DFT results

| Formula | Space group | System | measured | Theory | Remark | Result |
|---|---|---|---|---|---|---|
| Au3Al | Immm | - | - | MACE-MPA-0 (machine-learned potential) | doubtful: it relaxed to a cell whose proportions differ from the given one's by over 8% | heat of formation -0.2 eV/atom |
| Sr4Hg3Ga | Pmm2 | - | - | HSE06 | - | bulk modulus B 27 GPa |
| Li2MgNi3H9 | P-3m1 | (0001) plane strained biaxially by +3% | - | PET-OMat-S (machine-learned potential) | - | volume per atom 7 Å³ per atom |
| TaW2 | P6_3/mmc | - | - | SevenNet-0 (machine-learned potential) | - | Hill-averaged shear modulus GH 44.61 GPa; E_Hill 126.3 GPa; elastic modulus C11 321.5 GPa; elastic modulus C12 218.4 GPa; elastic modulus C13 209.0 GPa; elastic modulus C33 322.4 GPa |
| ε1-Cu3Ge | - | - | - | WC | - | DOS near EF (about ±0.4 eV) 0.272 states/eV per atom |
| CdCr2VO6 | R3 | - | - | r²SCAN | doubtful: the run may have ended in a false, metastable or unconverged electronic or spin state | DOS near EF (about ±0.2 eV) 0.427 states/eV per atom; spin polarisation in the vicinity of the Fermi level 100 % |
| ordered Ta0.2Nb0.8N | R-3m | pressurized to 3 GPa | - | GGA-PBEsol | - | DOS near EF (about ±0.2 eV) 0.453 states/eV per atom |
| ScMnGe | Pnma | - | - | r²SCAN | - | total magnetic moment per atom 0.0 Bohr magnetons per atom |
| Pt7Cu | Fm-3m | +2% biaxial strain in the (001) plane | unstrained Pt7Cu (Fm-3m): volume = 14.77 Å³/atom (diffraction) | PET-OMat-S (machine-learned potential) | - | volume per atom 15 Å³ per atom |
| Mg4Nb2Se9 | P6_3/m | - | - | GW (G₀W₀@r2SCAN) | - | calculated lowest direct bandgap 2.004 eV |
| CoAg | R-3m | - | - | LDA | - | DOS near EF (about ±0.2 eV) 1.228 states/eV per atom; mean carrier speed at the Fermi energy 3.044 10⁵ m/s; spin polarisation in the vicinity of the Fermi level -75.13 %; maximum local spin moment 1.712 μB; magnetocrystalline anisotropy per atom (positive favours an easy axis over an easy plane) -0.109 meV/atom; magnetocrystalline anisotropy energy per unit volume (positive values favor an easy axis) -1.272 MJ/m³ |
| HfNbMnFe | F-43m | - | - | r²SCAN | - | elastic modulus C44 72.29 GPa; Voigt-Reuss-Hill Poisson ratio ν_VRH 0.296; polycrystalline longitudinal sound velocity 5.579 km s⁻¹; vt (polycrystal) 3.003 km s⁻¹; Debye temperature (elastic) 408.1 K |
| ordered SrIn0.5Ga1.5Ag2 | P-4m2 | - | - | GGA-PBEsol | - | real part of the complex refractive index at 589 nm 1.151; real part of the complex refractive index at 193 nm 0.872; optical constant k at λ = 193 nm 1.739 |
| C22H24S2 | P-1 | - | - | HSEsol | - | calculated lowest direct bandgap 3.512 eV |
| BiSbSe2Te | P3m1 | - | BiSbSe2Te (alloy, R-3m): band gap = 0.16 eV (300 K, onset of infrared transmittance) | evGW0@r2SCAN | - | calculated electronic band gap 0.9 eV |
| Co2TiSi2 | I4/mmm | - | - | LDA | - | volume per atom 12 Å³ per atom |
| Nb4GaC2P | P-6m2 | at 4.5 GPa | - | LDA+SOC | - | DOS near EF (about ±0.2 eV) 0.369 states/eV per atom |
| scheelite-type ZrGeO4 | - | (001) plane strained biaxially by -0.5% | - | GGA-PBEsol | - | CBM effective mass 0.86 m₀ |
| ordered WSe0.25Te1.75 | P3m1 | - | - | rev-vdW-DF2 | doubtful | CBM effective mass 0.52 m₀ |
| CdZnGeSe4 | I-4 | (001) plane strained biaxially by -1.5% | - | TPSS | doubtful | hole effective mass mh* harmonically averaged over directions 0.317 m₀ |
| MoIr2Co | Cmcm | (001) plane strained biaxially by -0.75% | - | SG4 | - | volume per atom 13 Å³ per atom |
| MgHf2Ni4Al | P-3m1 | - | - | M06-SX | - | calculated electronic band gap 0.0 eV |
| ilmenite NiTiO3 | R-3 | - | saturation moment per atom = 0.446 μB (in a saturating field, 1.5 K, pulsed-field magnetisation) | WC | not the ground state | total magnetic moment per atom 0.4 Bohr magnetons per atom |
| In2Al2NP3 | P3m1 | at the lattice parameters of Ga2Al2NP3 | - | r²SCAN | - | calculated electronic band gap 0.0 eV |